Computed values

HSE run on NaNbO3 (Pnma) finished: computed direct band gap = 3.42 eV, computed band gap with SOC = 3.39 eV; vs observed: NaNbO3 (Pbcm): smallest direct gap 4.45 eV (295 K, spectroscopic ellipsometry), band gap 3.48 eV
HSE run on CsHI (Immm) finished: computed direct band gap = 5.14 eV, computed band gap with SOC = 4.79 eV, computed direct gap Eg,dir with spin-orbit coupling included = 4.82 eV
HSE run on orthorhombic BC4KO8 (Cmcm, orthorhombic) finished: computed direct band gap = 5.38 eV, computed band gap with SOC = 5.38 eV
r²SCAN run on monoclinic Ag2S6Sb2U (C2/m, monoclinic) finished: computed direct band gap = 0.89 eV, computed band gap with SOC = 0.71 eV
HSE run on V2OF7 (Pc) finished: computed direct band gap = 3.11 eV
HSE run on MnV2S6 (C2/m) finished: computed direct band gap = 0.15 eV
HSE run on triclinic NiP4Si4 (P1, triclinic) finished: computed direct band gap = 0.88 eV, computed band gap with SOC = 0.13 eV, computed direct gap Eg,dir with spin-orbit coupling included = 0.86 eV
HSE run on monoclinic Br6KMgV (C2/c, monoclinic) finished: computed direct band gap = 2.68 eV